DFT results

- K<sub>2</sub>MnF<sub>4</sub> (potassium tetrafluoromanganate(II)) (I4/mmm), point defect V<sub>F</sub><sup>×</sup> (6-fold site), 28-atom simulation cell: WC net magnetic moment of the simulation cell (spin only) 1 μB, highest spin moment of any atom 4.778 μB
- VCrP<sub>2</sub>Se<sub>8</sub> (C2), two-dimensional (2D) nanosheet, 1-layer-thick film: HSE06 highest spin moment of any atom 3.208 μB
- cubic Laves phase SrRh<sub>2</sub>: r²SCAN density of states N(E) averaged over approximately E<sub>F</sub> ± 0.4 eV 1.076 states/eV per atom
- Cd<sub>2</sub>SeTe (P3m1): r²SCAN average volume per atom 32.0 A^3/atom
- rock-salt rubidium fluoride (Fm-3m): SevenNet-l3i5 (machine-learned potential) average volume per atom 23.7 A^3/atom [observed: volume = 22.43 Å³/atom (diffraction)]
- LiAg<sub>2</sub>Cd (Fm-3m), (110) facet, 6.9 Å slab: r²SCAN (remark: doubtful: it includes the strain energy of another functional's geometry) surface energy 0.83 J m⁻²
- Al<sub>2</sub>PSb (R3m), (11-20) facet, 14.4 Å slab: HSE06 theoretical VBM–CBM gap 0.86 eV
- IrPtSi2 (P21/m): GGA-PBE (remark: doubtful: it includes the strain energy of another functional's geometry) formation energy per atom -0.73 eV per atom
- Sn<sub>3</sub>SbAs<sub>2</sub> (Immm): LDA density of states N(E) averaged over approximately E<sub>F</sub> ± 0.4 eV 0.462 states/eV per atom, highest phonon frequency at q = 0 for the cell used in the calculation 154.2 cm⁻¹
- CuCrBr<sub>4</sub> (P2/m), two-dimensional (2D) nanosheet, 1-layer-thick film: HSE06 highest spin moment of any atom 2.987 μB
- HfSn2GeO8 (Cmm2): HSE06@PBE theoretical maximum gap around the Fermi energy 3.245 eV, theoretical energy of the lowest unoccupied state relative to the highest occupied state 3.245 eV
- YGaO<sub>3</sub> (R3c): GGA-PBEsol m<sub>e</sub>* 0.43 m₀
- Bi2TeI (R-3m), Pb substituting for Bi (6-fold site), under -1.6% of biaxial strain in the (0001) plane (on the ordered crystal's own axes), 25% Pb: rev-vdW-DF2 cell parameter a 4.349 Å, lattice constant c 53.57 Å, average distance from the dopant site to its 6 nearest neighbors 3.254 Å, volumetric strain based on volume per atom -2.403 %
- alpha-tantalum: r²SCAN density of states N(E) averaged over approximately E<sub>F</sub> ± 0.2 eV 1.222 states/eV per atom, ⟨v<sub>F</sub>⟩ 6.372 10⁵ m/s
- KO4Cl (Pnma), (001) surface, 11.2 Å film: PET-OMAD-S (machine-learned potential) surface energy 0.11 J m⁻²
- ScAlO3 (R-3): MACE-MPA-0 (machine-learned potential) elastic constant C<sub>44</sub> 98.22 GPa, Hill-averaged Poisson ratio 0.288, polycrystalline longitudinal elastic wave velocity v<sub>l</sub> 9.158 km/s, polycrystalline transverse sound velocity 4.995 km/s, Debye characteristic temperature from elastic data 762.5 K [observed: ScAlO3 (perovskite, Pnma): longitudinal speed of sound = 10.08 km/s (isotropic aggregate value), transverse speed of sound = 5.72 km/s (isotropic aggregate value)]
- HgZnSeS (R3m): SevenNet-l3i5 (machine-learned potential) bulk modulus K 49 GPa
- ScInO<sub>3</sub> (R3c): revPBE average volume per atom 12.8 A^3/atom
- PtPdGeSi (Pmc21), (010) surface, 18.5 Å film: GGA-PBE density of states N(E) averaged over approximately E<sub>F</sub> ± 0.2 eV 0.401 states/eV per atom
- orthorhombic platinum silicide, (010) facet, 3.6 Å slab: GGA-PBEsol density of states N(E) averaged over approximately E<sub>F</sub> ± 0.2 eV 0.615 states/eV per atom
- Pb<sub>2</sub>STe (R-3m), point defect V<sub>S</sub><sup>×</sup>, 28-atom simulation cell: LDA theoretical energy of the lowest unoccupied state relative to the highest occupied state 0.241 eV
- rock-salt NbC (Fm-3m), (001) surface, 11.1 Å film: GGA-PBEsol work function Φ 3.78 eV [observed: NbC (Fm-3m): work function = 4.1 eV]
- In<sub>2</sub>Al<sub>8</sub>P<sub>5</sub>Sb<sub>5</sub> (Cm): MACE-MPA-0 (machine-learned potential) average volume per atom 25.7 A^3/atom
- BiRuO<sub>3</sub> (R3c): GGA-PBE formation energy per atom -0.89 eV per atom
- GeSi<sub>2</sub>N<sub>4</sub> (Pm), point defect C<sub>N</sub> (site 4 of 8), 6.25% C substitution: GGA-PBEsol cell parameter a 7.799 Å, length of lattice vector b 2.986 Å, lattice constant c 7.774 Å, average distance from the dopant site to its 3 nearest neighbors 1.824 Å, volumetric strain based on volume per atom 1.345 %
- Ta2NbP3 (P-62m): PET-OMat-S (machine-learned potential) average volume per atom 16.0 A^3/atom
- Bi3Sb (R3m), Ge substituting for Sb, under +1.5% of biaxial strain in the (0001) plane, 25% Ge: GGA-PBEsol cell parameter a 4.546 Å, lattice constant c 22.36 Å, average distance from the dopant site to its 6 nearest neighbors 3.108 Å, volumetric strain based on volume per atom -1.110 %
- LaCu<sub>2</sub>Ge<sub>2</sub> (I4/mmm), point defect Si<sub>Ge</sub>, 10% Si substitution: GGA-PBE density of states N(E) averaged over approximately E<sub>F</sub> ± 0.4 eV 0.283 states/eV per atom
- LiCH3S3 (Pna21), neutral C vacancy, 64-atom cell: HSE03 theoretical maximum gap around the Fermi energy 2.511 eV, theoretical energy of the lowest unoccupied state relative to the highest occupied state 2.511 eV
- Co<sub>3</sub>Pt<sub>2</sub>Al (P2/m), point defect Zn<sub>Pt</sub> (site 1 of 3), 12.5% Zn substitution: GGA-PBE density of states N(E) averaged over approximately E<sub>F</sub> ± 0.4 eV 1.182 states/eV per atom, spin polarization around the Fermi energy -62.83 %, net magnetic moment of the simulation cell (spin only) 18.85 μB, highest spin moment of any atom 1.534 μB
- half-Heusler ScPtSb (F-43m): r²SCAN reciprocal of the direction-averaged inverse hole effective mass 0.209 m₀, G<sub>VRH</sub> 60.35 GPa, Young's modulus (Voigt–Reuss–Hill average) 155.8 GPa, elastic constant C<sub>11</sub> 190.5 GPa, elastic constant C<sub>12</sub> 90.64 GPa, elastic constant C<sub>44</sub> 68.50 GPa
- TaGaAs (C2), (001) facet, 4.5 Å slab: GGA-PBEsol density of states N(E) averaged over approximately E<sub>F</sub> ± 0.2 eV 0.510 states/eV per atom